DFT results

Calculations on CsGeI$_3$ (#31) with r2SCAN+rVV10 yield a total magnetic moment per atom of 0.00 Bohr magnetons per atom. Calculations on BaAg$_4$As$_2$ (#166) with r2SCAN yield a theoretical density of 7.69 g/cc, an atomization energy per atom of 3.15 eV/atom and a N(E$_F$) of 0.084 per eV per atom. Calculations on h-MgO (#194) with HSE06 yield a volume of 11.0 Å³/atom. In the lab, MgO (Fm-3m) shows a volume of 9.35 Å³/atom (300 K, diffraction). With r2SCAN, averaged at 300 K, we obtain for CaZn$_2$O$_3$ (#36) an average hole effective mass of 2.569 mₑ. Calculations on CdCN$_2$ (#119) with HSE06 yield a calculated minimum direct band gap of 4.40 eV. With r2SCAN+rVV10, we obtain for BaMnSn (P4/nmm) an enthalpy of formation of -0.55 eV/atom. Calculations on Ag3In (P63/mmc) with r2SCAN yield a ρ(300 K) for 8 nm × 8 nm wire from r2SCAN of 15.7 micro-ohm cm. With r2SCAN, we obtain for CaCd$_2$In (#225) a calculated band-gap energy of 0.00 eV. Calculations on CaScB4C2 (Immm) with r2SCAN yield a total magnetic moment per atom of 0.00 Bohr magnetons per atom. Calculations on YbCd$_2$Sn (#123) with r2SCAN yield a resistivity ρ at 300 K of 14.7 micro-ohm cm. With r2SCAN, we obtain for Hg$_2$GeO$_4$ (#70) a theoretical density of 8.60 g/cc, a ΔE vs. competing phases of 2 meV atom⁻¹ and an atomization energy per atom of 3.32 eV/atom. Calculations on LiLuF$_4$ (#140) with HSE06 yield a calculated minimum direct band gap of 9.59 eV. Measurements on LiLuF4 (scheelite, I41/a) find a band gap of 11.0 eV. With r2SCAN, we obtain for NaLiCu$_2$O$_4$ (#2) an enthalpy of formation of -1.18 eV/atom. Calculations on Ag$_3$VO$_4$ (#218) with r2SCAN yield a total magnetic moment per atom of 0.00 Bohr magnetons per atom. Calculations on CaNi$_2$Si$_2$ (#139) with phonons alone in PBEsol, at 300 K yield a 300 K mean free path of conduction electrons of 8.2 nm. Calculations on PbHgO$_2$ (#166) with optB86b-vdW yield a volume of 20.8 Å³/atom. With r2SCAN, we obtain for ZrPtSn (F-43m) an electronic contribution to the dielectric constant of 15.59, a minimum optical phonon frequency at q = 0 of 165 cm-1 and a highest vibrational frequency of 206 cm-1. Calculations on KCaTaS$_4$ (#62) with r2SCAN+rVV10 with independent particles and HSE06's gap, where absorption reaches 1 per μm yield a photon energy at which the absorption coefficient reaches 1 μm⁻¹ of 3.54 eV. With Boltzmann equation in PET-MAD, on a structure that the potential relaxed and DFT didn't, we obtain for CsTlSnTe$_5$ (#140) (temperature: 300) an isotropic average of the lattice thermal conductivity κ$_l$ at 300 K from MLP-based BTE calculations of 0.41 W/mK, a κ$_L$ along the highest-κ$_L$ direction (BTE, MLIP, 300 K) of 0.61 W/mK, a min. principal κ$_L$ (300 K, BTE, MLIP) of 0.31 W/mK, a max/min LTC anisotropy at 300 K (MLIP-BTE) of 1.92, an isotopically pure mean κ$_L$ at 300 K (MLIP, BTE) of 0.41 W/mK and a mean ratio of phonon linewidth to phonon frequency at 300 K from the Boltzmann equation with MLIP force constants of 6.1 %. Calculations on Cs3Pb2F7 (Pnma) with a symmetry test for piezoelectricity yield a magnitude of the longitudinal piezoelectric coefficient d$_{33}$ along c of 0.0 pC/N, a largest squared coupling factor of the longitudinal thickness mode of 0.0 %, a piezoelectric charge coefficient d$_{33}$ along the direction of its maximum of 0.0 pC/N, a maximum longitudinal piezoelectric constant e$_{33}$ of 0.00 C/m², a largest transverse piezoelectric stress coefficient e$_{31}$,f of a film clamped in plane of 0.00 C/m² and a maximum longitudinal piezoelectric voltage coefficient of 0 mV m/N. Calculations on BaGeO$_3$ (#2) with a learned potential, on a structure that the potential relaxed and DFT didn't yield a volume of the MLFF-optimized structure without DFT optimization of 17.69 Å³/atom, a MLIP formation energy (MLIP-relaxed structure, no DFT relaxation) of -2.597 eV/atom and a machine-learned force field energy above the hull of competing phases (MLFF-optimised geometry, not optimised by DFT) of 59 meV atom⁻¹. Calculations on RhIrSi$_2$ (#11) with r2SCAN (remark: the magnetic order is undecided) yield a largest site-resolved magnetic moment of 0.10 Bohr magnetons, a μ$_{0M}$ of 0.02 T, a spin polarization ratio at the Fermi energy (absolute value) of 9 % and an energy by which FM order is favored over the best competing order of 2 meV per magnetic atom. With r2SCAN+rVV10, we obtain for LuInTe (#129) (remark: the magnetic order is undecided) a total magnetic moment per atom of 0.08 Bohr magnetons per atom. Calculations on Rb₂AgRhI₆ (#225) with HSE06 yield a calculated minimum direct band gap of 0.62 eV. With r2SCAN, from the optical spectrum, we obtain for Sc3P (Pnma) (wavelength: 633, thickness: 10) a free-carrier plasma frequency ω$_p$ of 1.19 eV. Calculations on Sr2SnSeS3 (Ama2) with G0W0@r2SCAN, before the exciton yield a calculated E$_g$ (G0W0, no excitonic correction) of 3.99 eV. Calculations on Mg$_3$Al$_3$C$_3$N (#156) with r2SCAN yield a total magnetic moment per atom of 0.00 Bohr magnetons per atom. Calculations on Hf$_2$BN (#166) with PBEsol, fully quasi-harmonic yield a mean linear thermal expansion coefficient at 300 K (full QHA, PBEsol) of 5.8 10⁻⁶/K. Calculations on Pt3CdIn2 (P6/mmm) with PBEsol yield a phonon-limited resistivity along the most conductive direction at 300 K of 4.77 micro-ohm cm, a resistivity anisotropy ρ$_{max}$/ρ$_{min}$ of 4.40, a phonon-limited electrical resistivity at 77 K from the Ziman formula of 2.00 micro-ohm cm, a temperature coefficient of resistivity (TCR) due to electron-phonon scattering at 300 K of 0.35 % per K, a Drude relaxation time at 300 K of 15.9 fs and a plasma frequency (PBEsol) of 5.59 eV. Calculations on La$_3$Ge$_2$IBr$_2$ (#12) with r2SCAN+rVV10 yield a theoretical density of 5.70 g/cc, a ΔE vs. competing phases of 43 meV atom⁻¹, an atomization energy per atom of 4.71 eV/atom and a N(E$_F$) of 0.29 per eV per atom. With r2SCAN, we obtain for Yb2GaGe2 (P4/mbm) a bulk elastic modulus of 64 GPa. Calculations on Ba$_3$CdIn$_2$ (#164) with PBE yield a total magnetic moment per atom of 0.00 Bohr magnetons per atom.